DFT results

Q: What does PET-OMat-S (machine-learned potential) give for RbFeO6I (P312, no. 149) (at 5 GPa)?
A: The average volume per atom is 15.1 Å³/atom.

Task: estimate the LDA result for Rb2Al2As2O (C2/m, no. 12).
Answer: average volume per atom 22.6 Å³/atom

Task: estimate the r²SCAN result for WInO4 (P-3m1, no. 164) (-1% biaxial strain in the (10-10) plane).
Answer: average volume per atom 18.1 Å³/atom

Task: estimate the GGA-PBEsol result for In4GaN5 (I-4, no. 82) (+2.4% biaxial strain in the (001) plane).
Answer: average volume per atom 14.8 Å³/atom

Q: What does PBEsol+D3 give for In6AlSb7 (R3m, no. 160) (-1% uniaxial strain along [0001])?
A: The average volume per atom is 33.5 Å³/atom.

Task: estimate the rev-vdW-DF2 result for CeBr3 (Cmcm, no. 63).
Answer: average volume per atom 29.9 Å³/atom

Task: estimate the GGA-PBEsol result for TaGeNi12Ga2 (I4/mmm, no. 139) (-1.5% biaxial strain in the (001) plane).
Answer: average volume per atom 11.1 Å³/atom

Q: What does GGA-PBEsol give for MgHgZn2TeSe3 (Cc, no. 9)?
A: The average volume per atom is 26.2 Å³/atom.

Q: What does r²SCAN give for Nb15Co (Cmmm, no. 65)?
A: The average volume per atom is 17.5 Å³/atom.

Q: What does r²SCAN give for CaH2 (Fm-3m, no. 225) (-0.5% biaxial strain in the (001) plane)?
A: The average volume per atom is 13.2 Å³/atom.
In experiments on unstrained CaH2 (Pnma), the volume is 12.25 Å³/atom (150 K, diffraction).

Task: estimate the HSE06 result for Ga2Al2B3As7 (R3m) (+3% biaxial strain in the (0001) plane).
Answer: average volume per atom 19.7 Å³/atom

Task: estimate the GGA-PBEsol result for CuGaSiSe4 (C2).
Answer: average volume per atom 22.5 Å³/atom

Q: What does HISS give for Hf3Ga2 (P4/mbm, no. 127)?
A: The average volume per atom is 19.2 Å³/atom.

Q: What does PET-OMat-S (machine-learned potential) give for VCo2Ga (P4/mmm) (P4/mmm order with 33% unlike pairs)?
A: The average volume per atom is 12.1 Å³/atom.
In the lab, VCo2Ga (Fm-3m) shows a volume of 12.08 Å³/atom (diffraction).

Q: What does r²SCAN give for SnIn2GeP4 (Fmm2, no. 42) (+3% biaxial strain in the (001) plane)?
A: The average volume per atom is 24.3 Å³/atom.

Task: estimate the rev-vdW-DF2 result for CaIn2O4 (I4/mmm, no. 139).
Answer: average volume per atom 13.2 Å³/atom

Task: estimate the r²SCAN result for Hf4AuGeC2 (P-6m2) (+3% biaxial strain in the (0001) plane).
Answer: average volume per atom 16.7 Å³/atom

Q: What does GGA-PBEsol give for Mn2NiMoO6 (R3) (remark: doubtful)?
A: The average volume per atom is 9.8 Å³/atom.

Task: estimate the PET-OMat-S (machine-learned potential) result for In4N2AsSb (P-4m2) (+1.5% uniaxial strain along [100]).
Answer: average volume per atom 23.6 Å³/atom

Task: estimate the r²SCAN result for Hf3NbC2Si2 (P3m1).
Answer: average volume per atom 15.0 Å³/atom

Task: estimate the GGA-PBEsol result for FeNi2B (Pnma, no. 62).
Answer: average volume per atom 9.3 Å³/atom

Q: What does GGA-PBEsol give for La2TiZnAs2O2 (P-4m2, no. 115)?
A: The average volume per atom is 18.6 Å³/atom.

Q: What does r2SCAN+rVV10 give for ScTiPt (P-62m, no. 189)?
A: The average volume per atom is 18.4 Å³/atom.

Q: What does GGA-PBEsol give for GaAl3P4 (Pmm2, no. 25) (-0.75% biaxial strain in the (100) plane)?
A: The average volume per atom is 20.2 Å³/atom.